{"compound": "BaSi2", "space_group": "P6/mmm", "method": "PBEsol", "formation energy from the elements [eV per atom]": -0.40, "experiment": "BaSi2 (Pnma): formation enthalpy -140 kJ/mol, or -0.484 eV/atom (powder, Knudsen effusion vapour pressures)"}
{"compound": "MgSiAsP", "space_group": "I2₁2₁2₁", "system": "1/1 superlattice", "method": "HSE06", "formation energy from the elements [eV per atom]": -0.45}